Calculated properties

At the RPA@PBEsol level, Pd3Rh [Cmmm] (remark: doubtful: it includes the strain energy of another functional's geometry) shows a formation energy from the elements of 0.04 eV/atom.

According to DFT (r2SCAN), Mo6Ta [R-3m] has a formation energy from the elements of -0.08 eV/atom.

According to SevenNet-0 (machine-learned potential), InCu2BTe4 [I-4] has a formation energy from the elements of -0.07 eV/atom.

According to MACE-MPA-0 (machine-learned potential), Hg2SnPb3Te6 [Cmmm] has a formation energy from the elements of -0.26 eV/atom.

At the PET-OMat-S (machine-learned potential) level, CuMo3V4 [P4/mmm] shows a formation energy from the elements of -0.02 eV/atom.

According to GAM, Ba2CuO2ClBr [I4mm] has a formation energy from the elements of -1.79 eV/atom.

According to DFT (PBEsol), CuPd3La2Si4 [P-4m2] has a formation energy from the elements of -0.88 eV/atom.

At the DFT-LDA level, IrRuMoO6 [P3m1] (remark: doubtful: it includes the strain energy of another functional's geometry) shows a formation energy from the elements of -1.37 eV/atom.

According to hybrid DFT (HSE06), Ru2Cu3PtAl6 [P4/mmm] has a formation energy from the elements of -0.66 eV/atom.

Experimentally, PtSi (Pnma) has a formation enthalpy of -120 kJ/mol, or -0.62 eV/atom (298.15 K). According to DFT (PBEsol), PtSi [Pmmn] has a formation energy from the elements of -0.61 eV/atom.

At the DFT (PBEsol) level, MgHg5S3Te3 [P3m1] shows a formation energy from the elements of -0.25 eV/atom.

According to rSCAN, AuNaS2 [Cmcm] (remark: doubtful: it includes the strain energy of another functional's geometry) has a formation energy from the elements of -0.55 eV/atom.

At the DFT-LDA level, Mn4V3Si [Pmmm] (remark: doubtful: it includes the strain energy of another functional's geometry) shows a formation energy from the elements of -0.10 eV/atom.

At the hybrid DFT (HSE06) level, ordered Al2Te1.5S1.5 [Cm] shows a formation energy from the elements of -0.88 eV/atom.

At the DFT-LDA level, NbTaS [P4mm] (remark: doubtful: it includes the strain energy of another functional's geometry) shows a formation energy from the elements of -0.74 eV/atom.

At the DFT (r2SCAN) level, B19 IrMo [Pmma] shows a formation energy from the elements of -0.35 eV/atom.

According to DFT (PBEsol), CdSn2MgTe4 [P2/m] has a formation energy from the elements of -0.40 eV/atom.

At the vdW-DF-cx level, Ca2Ir3Si [R-3m] (remark: doubtful: it includes the strain energy of another functional's geometry) shows a formation energy from the elements of -0.65 eV/atom.

According to vdW-DF3-opt1, Al5N2P2As [I-4m2] (remark: doubtful: it includes the strain energy of another functional's geometry) has a formation energy from the elements of -0.72 eV/atom.

At the DFT (r2SCAN) level, FeSn8 [P-62m] shows a formation energy from the elements of 0.25 eV/atom.

At the hybrid DFT (HSE06) level, In8CuAgNi2 [P422] shows a formation energy from the elements of -0.11 eV/atom.

At the DFT-LDA level, CuCoTi6 [I4/mmm] (remark: doubtful: it includes the strain energy of another functional's geometry) shows a formation energy from the elements of -0.13 eV/atom.

At the DFT (r2SCAN) level, Hg5MgSeTe5 [P3m1] shows a formation energy from the elements of -0.37 eV/atom.

At the SCAN+rVV10 level, TaVGe [I4/mmm] (remark: doubtful: it includes the strain energy of another functional's geometry) shows a formation energy from the elements of -0.18 eV/atom.

At the DFT (r2SCAN) level, FeRh4La2As3 [P-4m2] shows a formation energy from the elements of -0.95 eV/atom.

At the DFT (PBEsol) level, Zr2TaC [Cmmm] shows a formation energy from the elements of -0.30 eV/atom.

According to DFT (PBEsol), Ga5AsSe4 [Immm] has a formation energy from the elements of -0.35 eV/atom.

According to DFT (PBEsol), RhAuCs2Cl6 [Fm-3m] has a formation energy from the elements of -1.11 eV/atom.

At the hybrid DFT (HSE06) level, AgBaPS4 [I-4] shows a formation energy from the elements of -0.89 eV/atom.

At the MS-B86bl level, Al4Co3Pt [P4/mmm] shows a formation energy from the elements of -0.72 eV/atom.

According to PET-OMAD-S (machine-learned potential), Hf2Zr2Ge3 [C2/m] has a formation energy from the elements of -0.48 eV/atom.

According to DFT (r2SCAN), BaAu2SnTe3Se [P1] (remark: doubtful: it includes the strain energy of another functional's geometry) has a formation energy from the elements of -0.67 eV/atom.